(11-20)-oriented PtCoSi4 surface in R-3m, 7.7-Å-thick slab by GGA-PBEsol => density of states within about 0.2 eV of the Fermi energy 0.417 states/eV per atom
(100)-oriented ordered Sn0.5Si0.5O2 surface in Pmn21, 5.9-Å-thick slab by PET-OMAD-S+D3(BJ) (machine-learned potential) => surface energy γ 1.4 J/m^2
TaNbW2S5O3 in Cm by PET-MAD-S 1.6 (machine-learned potential) => polycrystalline shear modulus in the Voigt-Reuss-Hill approximation 69.93 GPa, Young's modulus E in the Hill approximation 184.0 GPa, highest Gamma-point phonon wavenumber of the calculated cell 673.9 1/cm, alloy formation enthalpy from the Cmm2 parent compounds TaNbW2O8 and TaNbW2S8 124.9 meV per atom, Poisson's ratio (Hill) 0.316, longitudinal wave velocity of the polycrystalline aggregate 5.937 km/s
In2NAs in Pmn21 by HSE03 (remark: doubtful: the step to a band edge, which was taken from another method's bands, may not hold here) => theoretical E_gap 0.0 eV
ordered HfSe0.75S1.25, 2D slab by GGA-PBE (remark: doubtful: it includes the strain energy of another functional's geometry) => mixing enthalpy ΔH_mix with respect to HfSe2 and HfS2 in the same 2D structure 1.087 meV per atom
(11-20)-oriented V2MnCoSb2 surface in R3m, 8.3-Å-thick slab by GGA-PBE (remark: doubtful) => valence band maximum below the vacuum level 4.3 eV
(110)-oriented rock salt ZrN surface in Fm-3m, 19.3-Å-thick slab by GGA-PBEsol => surface energy γ 2.9 J/m^2
WSTe in R3m, 2D slab, number of layers: 1 by r2SCAN+rVV10 (remark: doubtful) => electron affinity 4.5 eV
(11-20)-oriented epsilon-Ni3N surface, 11.5-Å-thick slab by MACE-MPA-0 (machine-learned potential) => surface energy γ 2.1 J/m^2
Ba3TiMoO8 in R3m, neutral vacant Ba site (6-fold site), 26 atoms per supercell, pure elements as reference by GGA-PBEsol => ΔEf 9.5 eV
Au2As3 in C2/m by PET-OMat-S (machine-learned potential) => elastic Debye temperature θD 166.7 K
HfZrO4 in P-421m, neutral Hf vacancy, 24-atom cell by HSE06 => theoretical largest spacing between adjacent energy levels near the Fermi level 3.035 eV, theoretical electronic gap between occupied and empty levels 1.365 eV, net magnetic moment of the simulation cell (spin only) 4 μB, largest local spin magnetic moment μ_spin 0.914 μB
ordered W0.5Mo0.5Te2 in Cm, 2D slab, 3L by rVV10 => cleavage energy 0.5 J/m^2
(111)-oriented antifluorite Li2Se surface, 3.4-Å-thick slab by PBE+D3 => electron affinity 1.6 eV
(11-20)-oriented AgInTe2 surface in R3m, 4.7-Å-thick slab by WC => theoretical Eg^dir 1.585 eV [expt.: bulk AgInTe2 (I-42d): smallest direct gap = 1.12 eV (300 K, absorption)]
CsNiCl3-type CsCdBr3, In substitutional on Cd, 1 in every 6 substituted by GGA-PBEsol => net magnetic moment of the simulation cell (spin only) 0.998 μB, largest local spin magnetic moment μ_spin 0.345 μB
Ti2AlN in P63/mmc, neutral N vacancy, 32-atom cell by GGA-PBEsol => mean outward NN displacement Δr around the defect 0.055 Å, largest displacement of a host atom 0.056 Å
TlGaSeTe in P-3m1, sheet, 1 layer by r2SCAN+rVV10 (remark: doubtful: it includes the strain energy of another functional's geometry) => ΔHf -0.2 eV atom⁻¹
Ti4PdPt3SnSi3 in R3m by rVV10 (remark: doubtful: it includes the strain energy of another functional's geometry) => alloy formation enthalpy from the P-43m parent compounds Ti4PdPt3Sn4 and Ti4PdPt3Si4 21.83 meV per atom
PtNiSi2 in Pmc21, (010) surface, 11.7 Å film by LDA => density of states within about 0.2 eV of the Fermi energy 0.479 states/eV per atom
Si2GeSn in R3m, (11-20) surface, 6.1 Å film, hydrogen-capped by LDA => theoretical Eg^dir 1.407 eV
GaBN2 in P3m1, neutral B antisite on the Ga site, supercell size: 36 atoms by r²SCAN => mean outward NN displacement Δr around the defect -0.217 Å, largest displacement of a host atom 0.223 Å
La2LiAg3 in R-3m by vdW-DF-C09 => theoretical E_gap 0.0 eV
(11-20)-oriented GaAlO3 surface in R-3, 7.4-Å-thick slab by HSE06@PBE => theoretical E_gap 3.9 eV [expt.: GaAlO3 (alloy, R-3c): band gap = 6.45 eV (film, XPS energy-loss onset)]